At the TM level, monoclinic hafnium(IV) nitride (C2/m) shows a calculated minimum direct energy gap of 1.111 eV. Experimentally, Hf3N4 (I-43d) has a band gap of 1.8 eV (at an unstated temperature, by x-ray absorption and emission).

At the HISS level, Ga2S3 (Cmc21) shows a calculated minimum direct energy gap of 3.303 eV and a hole conductivity effective mass (directional harmonic mean) of 0.801 m_e. Experimentally, Ga2S3 (Cc) has a band gap of 2.8 eV.

At the r2SCAN meta-GGA level, the (11-20) surface of BaNiF6 (R-3m) (7.3 Å film) shows a calculated minimum direct energy gap of 2.261 eV.

According to DFT (PBEsol), Ga2AlSb3 (Cmc21) has a calculated minimum direct energy gap of 0.371 eV.

According to r2SCAN meta-GGA, monoclinic Ta2Ba2O7(110) (C2/m) (6.2 Å slab) has a calculated minimum direct energy gap of 4.400 eV.

According to HSE06 hybrid DFT, orthorhombic CuFrO2 (Cmcm) has a calculated minimum direct energy gap of 3.266 eV and a hole conductivity effective mass (directional harmonic mean) of 2.906 m_e.

According to r2SCAN+D3(BJ)-ATM, double perovskite PtLa2MgO6 has a calculated minimum direct energy gap of 2.634 eV.

According to r2SCAN meta-GGA, the (10-10) surface of Na2ThF6 (P321) (20.7 Å film) has a calculated minimum direct energy gap of 7.291 eV.

According to r2SCAN meta-GGA, monoclinic Ga2NP(010) (Cm) (3.5 Å slab) has a calculated minimum direct energy gap of 2.957 eV.

According to HISS+SOC, cotunnite hafnium oxide(010) (Pnma) (4.9 Å slab) has a calculated minimum direct energy gap of 7.170 eV. In the lab, bulk HfO2 (phase not stated) shows a smallest direct gap of 5.9 eV.

At the rev-vdW-DF2 level, tetragonal ordered In0.2Al0.8Sb(100) (I-4m2) (4.4 Å slab) shows a calculated minimum direct energy gap of 1.233 eV.

According to HISS, a (100)-oriented film of AuKBr3 (slab thickness of about 11 Å, surface indexed in the ordered cell) has a calculated minimum direct energy gap of 1.081 eV.

At the HSE06 hybrid DFT level, the (11-20) surface of CsScCdCl6 (P312) (6.7 Å film) shows a calculated minimum direct energy gap of 5.209 eV.

According to HSE06 hybrid DFT, orthorhombic Cu2SiTe3 (Fdd2) has a calculated minimum direct energy gap of 0.820 eV.

At the HISS level, a sheet of In5GaTeSe5 (Cm) (1 layer) shows a calculated minimum direct energy gap of 2.457 eV and a hole conductivity effective mass (directional harmonic mean) of 0.283 m_e.

According to HSE06 hybrid DFT, monoclinic Na5H4F(110) (C2/m) (9.5 Å slab) has a calculated minimum direct energy gap of 3.726 eV.